At the DFT (LDA) level, TaAg2Al3 (P4mm) shows a mean density of states in a window of roughly ±0.2 eV centred on E<sub>F</sub> of 0.446 states/eV per atom.
According to r2SCAN+SOC, orthorhombic InAl<sub>5</sub>P<sub>6</sub> (C222) has a V/N of 21 Å³ per atom.
According to hybrid DFT (HSE06), Gd3RhZn2 (P4/mmm) has a V/N of 23 Å³ per atom.
According to SevenNet-0 (machine-learned potential), tetragonal Lu<sub>4</sub>N<sub>3</sub> (I4/mmm) has a V/N of 16 Å³ per atom.
At the hybrid DFT (HSE06) level, chalcopyrite copper gallium sulfide (ε<sub>biax</sub> = +0.75% in the (001) plane) shows a strain component in the direction normal to (001) of -0.867 %.
At the PBEsol+D3(BJ) level, tetragonal Li<sub>2</sub>TlGaTe<sub>4</sub> (I-4) (uniaxial [001] strain of -2%) shows a strain energy of 0.672 meV/atom and a uniaxial stress (tension positive) of -0.341 GPa.
At the DFT-PBEsol level, NbRhNi (P63/mmc) (remark: without LO-TO splitting) shows a top zone-centre optical mode of 260 cm-1.
According to PBEsol0, tetragonal Ag<sub>2</sub>GaBS<sub>4</sub> (I-4) has a calculated E<sub>g</sub>^dir of 3.543 eV.
At the DFT-PBEsol level, Cd5NiO6 (C2/m) shows a K<sub>0</sub> of 151 GPa.
At the hybrid DFT (HSE06) level, monoclinic CaBiTe<sub>3</sub> (C2/m) (remark: doubtful: it relaxed to a cell whose proportions differ from the given one's by over 8%) shows an E<sub>form</sub> of -0.7 eV atom⁻¹.
At the DFT-PBEsol level, tetragonal TiAgZnGa (P4mm) shows a directionally averaged resistivity–mean free path product of 14.67 10⁻¹⁶ Ω m², a ρ<sub>0λ</sub> within the basal plane of 13.89 10⁻¹⁶ Ω m², a bulk resistivity × MFP, c direction of 16.52 10⁻¹⁶ Ω m², a polycrystalline Poisson's ratio ν (Hill average) of 0.324, a longitudinal sound speed in the polycrystalline material of 4.810 km s⁻¹ and a transverse elastic wave velocity in the polycrystal of 2.454 km s⁻¹.
At the hybrid DFT (HSE06) level, tetragonal BaSr<sub>2</sub>Ca<sub>2</sub>Mg (I-4m2) shows an E<sub>form</sub> of 0.0 eV atom⁻¹.
According to HSE12, TiWZn4 (F-43m) has a calculated energy gap of 0.0 eV.
At the r2SCAN+D3(BJ) level, t-selenium (ε<sub>biax</sub> = -3% in the (0001) plane) shows a V/N of 26 Å³ per atom. Measurements on unstrained Se (P3221) find a volume of 27.10 Å³/atom (diffraction).
At the DFT (r2SCAN) level, trigonal Al<sub>6</sub>P<sub>3</sub>As<sub>2</sub>Sb (P3m1) shows an E<sub>form</sub> of -0.6 eV atom⁻¹.
According to revTPSS, TiZr3Mo2C3 (P3m1) (remark: doubtful: it includes the strain energy of another functional's geometry) has an E<sub>form</sub> of -0.5 eV atom⁻¹.
At the MACE-MPA-0 (machine-learned potential) level, LiCdCl3 (Pm-3m) shows a V/N of 28 Å³ per atom.
At the hybrid DFT (HSE06) level, trigonal Mg<sub>3</sub>Cd<sub>3</sub>Se<sub>2</sub>Te<sub>4</sub> (P3m1) shows a calculated E<sub>g</sub>^dir of 1.760 eV.
At the PET-MAD-S 1.6 (machine-learned potential) level, tetragonal InAl<sub>2</sub>PAs<sub>2</sub> (I-4m2) (uniaxial [110] strain of -1%) shows a V/N of 24 Å³ per atom.
At the r2SCAN+SOC level, BaGa2Te4 (Cccm) shows a calculated energy gap of 0.7 eV.
According to hybrid DFT (HSE06), CaH4O2Br2 (C2/m) has a wavenumber of the lowest-lying optical phonon at the Brillouin zone centre (negative if imaginary) of 35.26 cm-1.
According to TASK, orthorhombic ordered Sn<sub>0.5</sub>Si<sub>0.5</sub>O<sub>2</sub> (C222<sub>1</sub>) (remark: doubtful) has a hole effective mass m<sub>h</sub>* harmonically averaged over directions of 4.348 m_e.
At the PET-MAD-S 1.6+D3(BJ) (machine-learned potential) level, monoclinic LuHTeSe (Pm) shows a V/N of 25 Å³ per atom.
According to SOGGA11, orthorhombic Ba<sub>2</sub>CuAgGe<sub>6</sub> (Amm2) has an E<sub>form</sub> of -0.5 eV atom⁻¹.
According to DFT-PBEsol, monoclinic CdMgZnSSe<sub>2</sub> (Cc) (uniaxial [010] strain of -0.75%) has a strain energy of 0.235 meV/atom and a uniaxial stress (tension positive) of -0.413 GPa.
At the PET-MAD-S 1.6 (machine-learned potential) level, Ga2AlB3N2P4 (Cm) (remark: without LO-TO splitting) shows a top zone-centre optical mode of 908 cm-1.
At the hybrid DFT (HSE06) level, NbMoN (P4/nmm) (+2% biaxial strain in the (001) plane, other dimensions held) shows a mean density of states in a window of roughly ±0.2 eV centred on E<sub>F</sub> of 0.281 states/eV per atom, a strain energy of 23.14 meV/atom and a direction-averaged in-plane stress σ<sub>ip</sub> (positive for tension) of 14.60 GPa.
According to r2SCAN-L, Zn3Te2O (Cmc21) has an electron effective mass of 0.12 m_e.
According to DD-r2SCANH, rhombohedral Ti<sub>3</sub>Si<sub>4</sub>C<sub>7</sub> (R3m) (ε<sub>biax</sub> = +2% in the (10-10) plane) has a calculated energy gap of 1.2 eV.
According to SevenNet-0 (machine-learned potential), triclinic lithium magnesium borate (LiMgBO<sub>3</sub>) (P-1) has an E<sub>form</sub> of -2.6 eV atom⁻¹.
According to DFT-PBEsol, MgGdPtGe2 (I-4m2) has an E<sub>form</sub> of -0.8 eV atom⁻¹.
According to DFT-PBEsol, Mg3HgO4 (C2/m) has a transverse elastic wave velocity in the polycrystal of 3.010 km s⁻¹ and a Θ<sub>D</sub> (elastic) of 455.2 K.